First-principles data

[DFT-PBEsol] Re3Fe (P63/mmc, hexagonal): V/N = 13.5 A^3/atom
[SG4] RuNiAu5Al (Pmm2, orthorhombic): V/N = 15.3 A^3/atom
[DFT-PBEsol] TiIrCoAl (F-43m, cubic): V/N = 13.2 A^3/atom
[DFT-HSE06] Ag3CuSe2 (R32, rhombohedral): V/N = 21.5 A^3/atom
[mBEEF] K2NiF4-type Ca2GeO4, uniaxial [110] strain of +1%: V/N = 11.9 A^3/atom [measured: unstrained Ca2GeO4 (Pnma): volume = 14.46 Å³/atom (295 K, diffraction)]
[DFT (LDA)] PbMgSn2S4 (Cmmm, orthorhombic): V/N = 22.5 A^3/atom
[MACE-MPA-0 (machine-learned potential)] TiCo2Sn (P4/mmm, tetragonal), +1% biaxial strain parallel to (001): V/N = 14.3 A^3/atom [measured: unstrained TiCo2Sn (Fm-3m): volume = 13.96 Å³/atom (diffraction)]
[DFT-r2SCAN] ZrIrNiSn (R3m), -1.2% uniaxial strain along [11-20]: V/N = 16.7 A^3/atom
[DFT-r2SCAN] Cu2CdSiS3Se (Cm, monoclinic): V/N = 19.9 A^3/atom
[r2SCAN+rVV10] ordered TaReS1.5Te2.5 (P3m1, trigonal) (remark: doubtful): V/N = 23.4 A^3/atom
[DFT-PBEsol] Ag6AsPO8 (R3, rhombohedral), -3% biaxial strain parallel to (10-10) (remark: doubtful: the cell isn't fully relaxed): V/N = 13.6 A^3/atom
[rVV10] SiHCl3 (P63), at 2 GPa: V/N = 21.2 A^3/atom